Calculated properties

## Au4ScCa [#123]
SevenNet-l3i5 (machine-learned potential) results
B_0: 81 GPa

## Mg2SeI2 [#166], nanosheet, 3-layer
rev-vdW-DF2 results
conduction band minimum below the vacuum level: 3.73 eV

## YPd5Ga [P4/mmm], Cd substituting for Ga, 1 in 4
r2SCAN meta-GGA results
DOS within ~0.4 eV of E_F: 0.411 states/eV per atom

## Ta3Nb2 [I4/mmm], Hf substituting for Ta (next to 4 Nb and 4 Ta), 1 in 15
rev-vdW-DF2 results
DOS within ~0.4 eV of E_F: 1.402 states/eV per atom

## SrZn11 [I41/amd], Hg substituting for Zn (site 1 of 3), 1 in 22
r2SCAN meta-GGA results
substitution energy: 0.19 eV

## Mo2Ru3Ni [P-6m2], W substituting for Mo, 12.5% W
r2SCAN meta-GGA results
DOS within ~0.4 eV of E_F: 1.023 states/eV per atom
spin polarisation in the vicinity of the Fermi level: -12.91 %
largest single-site spin moment (m_max): 0.620 μB

## Tl2PdCl6 [#225]
HSE06 hybrid DFT results
ΔH_f: -0.80 eV atom⁻¹

## arsenopyrite-type rhodium diantimonide
r2SCAN meta-GGA results
unit-cell edge length a: 6.659 Å
lattice parameter b: 6.606 Å
unit-cell edge length c: 6.738 Å
density: 8.651 g/cm3
average distance from each atom to its closest neighbor: 2.629 Å
β (conventional cell): 116.2 degrees
lab value: a = 6.616, b = 6.56, c = 6.686 Å (powder, on the paper's own axes), density 8.85 g/cm³

## Zn8IrMg3 [#156], neutral zinc vacancy defect (site 3 of 4), 36-atom supercell
optPBE-vdW results
DOS within ~0.4 eV of E_F: 0.258 states/eV per atom

## Ni3Ru5 [#156], (11-20) slab, d_slab = 6.6 Å
SevenNet-l3i5 (machine-learned potential) results
γ_surf: 2.60 J m-2

## AuPt [#65], (100) slab, d_slab = 6.9 Å
GGA-PBEsol results
γ_surf: 2.08 J m-2

## NaCl-type sodium hydride
DFT-LDA results
calculated minimum direct energy gap: 4.515 eV

## Sn4CoFe [#97], neutral cobalt vacancy defect, 24-atom supercell
PBEsol+DMFT results
largest screened d-shell local moment in the paramagnetic phase: 1.569 μB
largest instantaneous d-shell magnetic moment: 2.179 μB

## Ni3Fe2Hf [#44]
PET-OMat-S (machine-learned potential) results
ΔH_f: -0.21 eV atom⁻¹

## Ga5CoU [#123]
HSEsol results
DOS within ~0.4 eV of E_F: 0.396 states/eV per atom

## V2GaC [P63/mmc], Hg substituting for Ga, 1 in 8
SCAN+rVV10 results
remark: doubtful: it includes the strain energy of another functional's geometry
substitution energy: 1.13 eV

## Pd2Co [#139], (001) slab, d_slab = 5.5 Å
HSE06 hybrid DFT results
net magnetization: 0.98 μ_B/atom

## CdMgTe2 [#8], antimony substitutional on cadmium (site 1 of 2), 1 in every 12 substituted
r2SCAN meta-GGA results
substitution energy: 2.49 eV

## GaCd2AgSe4 [#121]
GGA-PBEsol results
C13: 48.91 GPa
C33: 67.06 GPa
C44: 23.40 GPa
Poisson's ratio (Hill): 0.362
polycrystalline P-wave velocity: 3.710 km/s
isotropic aggregate V_S: 1.724 km/s

## Ti4Zr3HfN4 [#6], carbon substitutional on nitrogen (next to 5 Ti and 1 Zr), 1 in every 8 substituted
r2SCAN meta-GGA results
DOS within ~0.4 eV of E_F: 0.475 states/eV per atom

## MgV2Ga4 [I4/mmm]
r2SCAN meta-GGA results
unit-cell edge length a: 6.455 Å
unit-cell edge length c: 5.172 Å

## AgIr3Sr2Ge4 [#21], neutral germanium vacancy defect (site 1 of 3), 30 atoms per supercell, pure elements as reference
r2SCAN meta-GGA results
E_f: 2.00 eV

## Al3PtTa2 [#194], (10-10) slab, d_slab = 4.5 Å
GGA-PBEsol results
DOS within ~0.2 eV of E_F: 1.018 states/eV per atom

## SnRhSr [#129], (100) slab, d_slab = 6.7 Å
GGA-PBEsol results
DOS within ~0.2 eV of E_F: 0.534 states/eV per atom

## magnesium titanate [#2]
r2SCAN meta-GGA results
calculated energy band gap: 3.97 eV
lab value: MgTiO3 (R-3): band gap 3.7 eV (298 K)

## Ti2WHfO8 [#115], nitrogen substitutional on oxygen (next to 1 Ti and 2 W), 3.12% N substitution
HISS results
DOS within ~0.4 eV of E_F: 0.105 states/eV per atom

## Sr4Zn [I4/mmm]
GGA-PBEsol results
B_0: 17 GPa

## GaZnMg6 [#38]
HSE06 hybrid DFT results
DOS within ~0.4 eV of E_F: 0.337 states/eV per atom

## TaZr2Hf2Se10 [#164], neutral tantalum on the zirconium site, 45 atoms per supercell, pure elements as reference
PET-OMAD-S (machine-learned potential) results
remark: doubtful: it includes the strain energy of another functional's geometry
E_f: 1.85 eV

## ZnAuPd3 [#15]
r2SCAN meta-GGA results
shortest interatomic contact: 2.722 Å

## Mg2Pt9Ni [P4/mmm], neutral Pt vacancy (site 4 of 4), 48-atom cell
GGA-PBEsol results
remark: doubtful
total spin moment per cell: 0.143 μB

## RuCo2Ni2RhAl6 [Pmm2]
GGA-PBEsol results
formation energy referenced to the Pmm2 phases of RuCo2Ni3Al6 and RuCo2Rh3Al6: 4.881 meV/atom
Poisson's ratio (Hill): 0.276
polycrystalline P-wave velocity: 6.865 km/s
isotropic aggregate V_S: 3.816 km/s
Debye temperature (elastic): 551.0 K